How well do first-principles methods describe SrB2O4 (Pbcn)?

Volume: calculated: PBEsol 12.19 Å³/atom; HSE06 12.44 Å³/atom; r2SCAN0 12.16 Å³/atom; the RPA on the volume (on r2SCAN's orbitals) 12.16 Å³/atom; r2SCAN 12.29 Å³/atom; r2SCAN+rVV10 12.06 Å³/atom | experiment: 12.26 Å³/atom (293 K, diffraction)